Calculated properties

GaV₂C (R3̄m) | PBEsol | heat of formation -0.53 eV/atom
KGdTe2 (R-3m), (11-20) surface, 8.9 Å film | HSE12 | maximum atom-resolved spin moment 7.092 μ_B
In3Al2N5 (R-3m) | r2SCAN | cell parameter a 3.119 Å | c lattice constant 38.69 Å
MoScC₂(112̄0) surface (P6₃/mmc), slab thickness = 7.8 Å | HSE06 | calculated band gap Eg 0.00 eV
AuPt₄(110) surface (I4/m), slab thickness = 13.3 Å | r2SCAN | average DOS within approximately ±0.2 eV of the Fermi level 1.334 states/eV per atom
Ti₃Zr₅N₈ (Cmm2), Hf incorporated on the Zr sublattice (site 1 of 4), 1/10 substitution | r2SCAN | average DOS within approximately ±0.4 eV of the Fermi level 0.374 states/eV per atom
delta-MoN (P6₃mc), Cr incorporated on the Mo sublattice (site 1 of 2), 1/16 substitution | LDA | average DOS within approximately ±0.4 eV of the Fermi level 0.411 states/eV per atom
Zn₄NiSc (Pmma), La incorporated on the Sc sublattice, 1/4 substitution | r²SCAN+rVV10 | average DOS within approximately ±0.4 eV of the Fermi level 0.475 states/eV per atom
RuWGe₂ (Fm3̄m), neutral Ru-site vacancy, 32-atom supercell, elemental reference states | PBEsol | ΔEf 1.52 eV
MnCa₂I₆, Ag incorporated on the Mn sublattice in a sheet, 1/4 substitution | r2SCAN | cell parameter a 7.628 Å | height difference Δz between the highest and lowest atoms 3.496 Å | average distance from the dopant site to its 6 nearest neighbors 2.999 Å | change in the in-plane area per atom 0.071 %
CuWO4 (P21/c) | PBEsol (remark: not the ground state; doubtful: the moment doesn't fit the electron count, so bands are partly filled on this k-mesh) | average DOS within approximately ±0.4 eV of the Fermi level 0.278 states/eV per atom | spin polarization near the Fermi level -27.50 % | maximum atom-resolved spin moment 0.541 μ_B [expt.: CuWO4 (triclinic cuproscheelite, P-1): ordered moment = 0.67 μB (for Cu)]
HfGe₂Si₃N₈ (C2/m), Sn incorporated on the Si sublattice (6-fold site), 1/6 substitution | r²SCANh | calculated max. energy gap near EF 2.353 eV | calculated E_gap (HOMO-LUMO) 2.353 eV
AuPdSc₂(110) surface (P4/mmm), slab thickness = 7.0 Å | r2SCAN | calculated band gap Eg 0.00 eV
Bi₂Sb₄Se₃Te₆ (Cm) | r²SCAN+D3(BJ)-ATM (remark: doubtful: it includes the strain energy of another functional's geometry) | heat of formation -0.24 eV/atom
Ti4NbGa3 (I4/mcm) | SevenNet-l3i5 (machine-learned potential) | B0 112 GPa
ZnAcPO(100) surface (P4/nmm), slab thickness = 6.1 Å | HSE06 | valence band maximum below the vacuum level 4.06 eV
AgPd(112̄0) surface (P6̄m2), slab thickness = 5.6 Å | HSE06 | electron work function 4.63 eV
In₂AsSb(110) surface (Pmc2₁), slab thickness = 3.9 Å | TM | valence band maximum below the vacuum level 4.98 eV
BiCaBS₄ (C2/m), sheet, 2L | r²SCAN+D3(BJ) | calculated direct gap Eg,dir 2.385 eV
Sn₃Te₂S₂ (C2/m) | rev-vdW-DF2 | calculated band gap Eg 0.00 eV
CuFeO (P4/nmm), sheet, 1L | r²SCAN+rVV10 (remark: not the ground state) | average DOS within approximately ±0.2 eV of the Fermi level 0.573 states/eV per atom | spin polarization near the Fermi level -83.36 % | maximum atom-resolved spin moment 3.607 μ_B
Na2TlFeO4 (P2/m), Sn substituting for Tl, 1 in 4 | r²SCAN0 (remark: doubtful: the run may have ended in a false, metastable or unconverged electronic or spin state) | calculated max. energy gap near EF 2.928 eV | calculated E_gap (HOMO-LUMO) 0.000 eV | total spin magnetic moment of the cell 0.000 μ_B | maximum atom-resolved spin moment 4.182 μ_B
Co2BiO6 (P-31m) | PBEsol | lowest ω_opt(Γ) (< 0 if imaginary) 61.87 cm^-1
MnCs₂Br₆ (Fm3̄m) | BLYP | net magnetization 0.33 μ_B/atom
Ga₄Pt₁₃Y₆ (Im3̄m) | HSE06 | average DOS within approximately ±0.4 eV of the Fermi level 0.282 states/eV per atom
GaBNP (P3m1), neutral Ga interstitial, 36-site supercell | HSE06 | calculated max. energy gap near EF 0.383 eV | calculated E_gap (HOMO-LUMO) 0.000 eV
NaCl-type BiGd(001) surface, slab thickness = 12.6 Å | HSE06 | electron work function 4.00 eV
SnZr₄C₂Sb (Amm2) | PBEsol | average DOS within approximately ±0.4 eV of the Fermi level 0.427 states/eV per atom
NiNbTe₅ (Cmcm), sheet, 2L | r²SCAN+D3(BJ) | cleavage energy Ecl 0.45 J m-2
V₄ZrHf (F4̄3m), Na incorporated on the Hf sublattice, 1/4 substitution | LDA (remark: doubtful: it includes the strain energy of another functional's geometry) | substitution energy E_sub 2.82 eV
Bi₂MnHf₃Sc₃ (P6̄2m), neutral Hf-site vacancy, 27-atom supercell, elemental reference states | PBEsol | ΔEf 2.00 eV
GaAl4N2As3 (R3m), (11-20) surface, 7.3 Å film | PBEsol (remark: doubtful: the cells may differ in a second way, such as a distortion that only some of them made, so their differences needn't come from the stated change) | conduction band minimum below the vacuum level 3.75 eV